trigonal Ta-W-Mo compound TaWMo (P3m1, no. 156) | optB88-vdW | near-Fermi-level density of states (DOS, window half-width ≈ 0.2 eV): 0.484 states/eV per atom | average Fermi velocity: 7.218 10⁵ m/s
CsCl-type AgLi (Pm-3m, no. 221) | DFT (r2SCAN) | near-Fermi-level density of states (DOS, window half-width ≈ 0.2 eV): 0.273 states/eV per atom | average Fermi velocity: 9.808 10⁵ m/s | direction-averaged ω_p: 7.731 eV | direction-averaged ρλ: 9.762 10⁻¹⁶ Ω m²
trigonal ordered Ta0.5Nb0.5N (P-3m1, no. 164) | DFT (PBEsol) | near-Fermi-level density of states (DOS, window half-width ≈ 0.2 eV): 0.186 states/eV per atom | Voigt–Reuss–Hill shear modulus: 218.9 GPa | Hill-averaged Young's modulus: 544.1 GPa | elastic modulus C11: 645.6 GPa | elastic modulus C12: 233.7 GPa | elastic modulus C13: 188.1 GPa
trigonal hafnium tungsten carbide HfWC2 (P-3m1, no. 164), lattice parameters set to HfTaC2 values | DFT (r2SCAN) | near-Fermi-level density of states (DOS, window half-width ≈ 0.2 eV): 0.361 states/eV per atom | average Fermi velocity: 3.843 10⁵ m/s | direction-averaged ω_p: 3.587 eV | in-plane Drude plasma frequency: 3.704 eV | c-axis Drude plasma frequency: 3.339 eV | direction-averaged ρλ: 15.78 10⁻¹⁶ Ω m²
yuanjiangite (SnAu), -0.8% equibiaxial strain in (11-20) | DFT (r2SCAN) | near-Fermi-level density of states (DOS, window half-width ≈ 0.2 eV): 0.313 states/eV per atom | average Fermi velocity: 11.98 10⁵ m/s | direction-averaged ω_p: 7.459 eV | direction-averaged ρλ: 11.12 10⁻¹⁶ Ω m² | strain energy: 1.131 meV per atom | average of the two in-plane principal stresses (tension taken as positive): -1.049 GPa
NaCl-type yttrium monosulfide, (001)-plane biaxial strain: +1.6%, cell clamped out of plane | DFT (PBEsol) | near-Fermi-level density of states (DOS, window half-width ≈ 0.2 eV): 0.452 states/eV per atom | average Fermi velocity: 8.719 10⁵ m/s | direction-averaged ω_p: 6.770 eV | in-plane Drude plasma frequency: 6.724 eV | c-axis Drude plasma frequency: 6.860 eV | direction-averaged ρλ: 9.996 10⁻¹⁶ Ω m²
TiCu2Al (Fm-3m) | DFT (r2SCAN) | near-Fermi-level density of states (DOS, window half-width ≈ 0.2 eV): 0.387 states/eV per atom | average Fermi velocity: 5.465 10⁵ m/s
alpha-ThSi2-type LaSi2 (I41/amd) | DFT (PBEsol) | near-Fermi-level density of states (DOS, window half-width ≈ 0.2 eV): 0.512 states/eV per atom | Voigt–Reuss–Hill shear modulus: 39.16 GPa | Hill-averaged Young's modulus: 102.0 GPa | elastic modulus C11: 121.5 GPa | elastic modulus C12: 50.51 GPa | elastic modulus C13: 76.46 GPa
VNbC (P3m1) | DFT (LDA) | near-Fermi-level density of states (DOS, window half-width ≈ 0.2 eV): 0.621 states/eV per atom | average Fermi velocity: 2.343 10⁵ m/s
Zr3MoAl2N2 (P3m1), on the lattice of Ti3MoAl2N2 | DFT (PBEsol) | near-Fermi-level density of states (DOS, window half-width ≈ 0.2 eV): 0.339 states/eV per atom
orthorhombic Ti-Cu compound TiCu (Pnma, no. 62) | DFT (LDA) | near-Fermi-level density of states (DOS, window half-width ≈ 0.2 eV): 1.215 states/eV per atom
hcp yttrium (P63/mmc, no. 194), +1.5% equibiaxial strain in (11-20) | DFT (r2SCAN) | near-Fermi-level density of states (DOS, window half-width ≈ 0.2 eV): 1.933 states/eV per atom | average Fermi velocity: 2.698 10⁵ m/s | strain energy: 3.831 meV per atom | average of the two in-plane principal stresses (tension taken as positive): 1.188 GPa
tetragonal Ti-W-Al compound TiW2Al (P4/mmm, no. 123) | DFT (r2SCAN) | near-Fermi-level density of states (DOS, window half-width ≈ 0.2 eV): 0.612 states/eV per atom | average Fermi velocity: 4.398 10⁵ m/s | Voigt–Reuss–Hill shear modulus: 89.16 GPa | Hill-averaged Young's modulus: 231.2 GPa | elastic modulus C11: 266.3 GPa | elastic modulus C12: 168.7 GPa
AlTiC2 (R-3m) | DFT (PBEsol) | near-Fermi-level density of states (DOS, window half-width ≈ 0.2 eV): 0.443 states/eV per atom | average Fermi velocity: 4.668 10⁵ m/s | Voigt–Reuss–Hill shear modulus: 99.68 GPa | Hill-averaged Young's modulus: 260.9 GPa | elastic modulus C11: 386.0 GPa | elastic modulus C12: 143.7 GPa
rhombohedral sodium molybdenum oxide NaMoO2 (R-3m, no. 166), lattice parameters set to NaCoO2 values | DFT (PBEsol) | near-Fermi-level density of states (DOS, window half-width ≈ 0.2 eV): 0.317 states/eV per atom | average Fermi velocity: 6.382 10⁵ m/s
fcc iridium (Fm-3m, no. 225) | DFT (PBEsol) | near-Fermi-level density of states (DOS, window half-width ≈ 0.2 eV): 0.895 states/eV per atom | average Fermi velocity: 8.023 10⁵ m/s | direction-averaged ω_p: 10.74 eV | direction-averaged ρλ: 3.671 10⁻¹⁶ Ω m²; vs observed: Ir (Fm-3m): product of resistivity and mean free path 3.8 10⁻¹⁶ Ω m² (film, 295 K, by Fuchs' model, Fuchs-Sondheimer fit of resistivity against thickness)
rhombohedral nickel indium sulfide Ni3In2S2 (R-3m, no. 166) | DFT (LDA) | near-Fermi-level density of states (DOS, window half-width ≈ 0.2 eV): 0.471 states/eV per atom
ε-zirconium dihydride | DFT (LDA) | near-Fermi-level density of states (DOS, window half-width ≈ 0.2 eV): 0.194 states/eV per atom
hexagonal Au-In-Sn compound Au2InSn (P-6m2, no. 187) | DFT (r2SCAN) | near-Fermi-level density of states (DOS, window half-width ≈ 0.2 eV): 0.295 states/eV per atom | average Fermi velocity: 10.89 10⁵ m/s
AlB2-type scandium diboride (P6/mmm, no. 191), pressurized to 15 GPa | DFT (PBEsol) | near-Fermi-level density of states (DOS, window half-width ≈ 0.2 eV): 0.293 states/eV per atom | average Fermi velocity: 6.255 10⁵ m/s | Voigt–Reuss–Hill shear modulus: 235.0 GPa | Hill-averaged Young's modulus: 539.8 GPa | elastic modulus C11: 605.9 GPa | elastic modulus C12: 79.89 GPa; vs observed: ScB2 (P6/mmm) at ambient pressure: Young's modulus 480 GPa (experiment quoted from Levchenko et al.)
body-centered cubic niobium | DFT (PBEsol) | near-Fermi-level density of states (DOS, window half-width ≈ 0.2 eV): 1.482 states/eV per atom | average Fermi velocity: 5.728 10⁵ m/s | direction-averaged ω_p: 9.455 eV | direction-averaged ρλ: 3.816 10⁻¹⁶ Ω m²; vs observed: plasma energy 7.21 eV (from infrared Drude fit, optical), product of resistivity and mean free path 3.7 10⁻¹⁶ Ω m² (the empirical constant of Goodman and Kuhn)
hexagonal beryllium (P63/mmc, no. 194), +2.4% [0001] uniaxial strain, lateral dimensions fixed | PBE+D3(BJ) | near-Fermi-level density of states (DOS, window half-width ≈ 0.2 eV): 0.051 states/eV per atom
rocksalt hafnium carbide, pressurized to 12 GPa | DFT (r2SCAN) | near-Fermi-level density of states (DOS, window half-width ≈ 0.2 eV): 0.121 states/eV per atom
tetragonal hafnium germanide Hf2Ge (I4/mcm, no. 140), (001)-plane biaxial strain: +1.5%, cell clamped out of plane | DFT (r2SCAN) | near-Fermi-level density of states (DOS, window half-width ≈ 0.2 eV): 0.362 states/eV per atom | strain energy: 9.149 meV per atom | average of the two in-plane principal stresses (tension taken as positive): 4.812 GPa
tetragonal TiSiN (I41md, no. 109) | DFT (PBEsol) | near-Fermi-level density of states (DOS, window half-width ≈ 0.2 eV): 0.751 states/eV per atom | direction-averaged ω_p: 3.660 eV | in-plane Drude plasma frequency: 3.839 eV | c-axis Drude plasma frequency: 3.273 eV | direction-averaged ρλ: 10.65 10⁻¹⁶ Ω m² | ρ_0λ within the basal plane: 9.476 10⁻¹⁶ Ω m²
zeta′-SnAu5 | DFT (PBEsol) | near-Fermi-level density of states (DOS, window half-width ≈ 0.2 eV): 0.275 states/eV per atom | direction-averaged ω_p: 6.338 eV | in-plane Drude plasma frequency: 6.607 eV | c-axis Drude plasma frequency: 5.763 eV | direction-averaged ρλ: 12.16 10⁻¹⁶ Ω m² | ρ_0λ within the basal plane: 11.00 10⁻¹⁶ Ω m²
hcp Sc (P63/mmc) | DFT (LDA) | near-Fermi-level density of states (DOS, window half-width ≈ 0.2 eV): 1.824 states/eV per atom | average Fermi velocity: 2.634 10⁵ m/s
tetragonal Ru-Ni-Al compound RuNiAl2 (P4/mmm, no. 123) | DFT (PBEsol) | near-Fermi-level density of states (DOS, window half-width ≈ 0.2 eV): 0.355 states/eV per atom | average Fermi velocity: 5.287 10⁵ m/s | Voigt–Reuss–Hill shear modulus: 108.8 GPa | Hill-averaged Young's modulus: 274.5 GPa | elastic modulus C11: 303.4 GPa | elastic modulus C12: 139.9 GPa
NiSi2 (Fm-3m), at 20 GPa | DFT (LDA) | near-Fermi-level density of states (DOS, window half-width ≈ 0.2 eV): 0.280 states/eV per atom | average Fermi velocity: 6.100 10⁵ m/s
MAX-phase Nb2CGa | DFT (PBE) | near-Fermi-level density of states (DOS, window half-width ≈ 0.2 eV): 0.426 states/eV per atom
hcp Sn (P63/mmc) | revPBE | near-Fermi-level density of states (DOS, window half-width ≈ 0.2 eV): 0.514 states/eV per atom
hexagonal rhenium diboride (P63/mmc, no. 194), pressurized to 16 GPa | revPBE | near-Fermi-level density of states (DOS, window half-width ≈ 0.2 eV): 0.205 states/eV per atom